rhombohedral Ir1 Rb1 S2 [No. 166], on the lattice of CsIrS2 / DFT-PBEsol / calculated minimum vertical band gap: 1.277 eV
CsYO$_{2}$ [R$\bar{3}$m, No. 166] / DFT (LDA) / calculated minimum vertical band gap: 2.721 eV
C$_{2}$HgN$_{2}$ [I$\bar{4}$2d, No. 122], at p = 1.5 GPa / r²SCAN+rVV10 / calculated minimum vertical band gap: 5.035 eV
RbLaSSe [R3m, No. 160] / DFT-r2SCAN / calculated minimum vertical band gap: 3.039 eV
Na$_{2}$TaBiO$_{6}$ [R3, No. 146], at p = 2 GPa / HSEsol / calculated minimum vertical band gap: 3.167 eV
Be3N2 [P63/mmc] / DFT-HSE06 / calculated minimum vertical band gap: 6.192 eV [expt.: Be3N2 (Ia-3): band gap = 3.8 eV (film, ellipsometry)]
CuPt-ordered GaAlAs2 [R3m], at 2 GPa / MS2 / calculated minimum vertical band gap: 1.431 eV
MgSnSe$_{2}$ [P$\bar{3}$m1, No. 164] / DFT-HSE06 / calculated minimum vertical band gap: 0.858 eV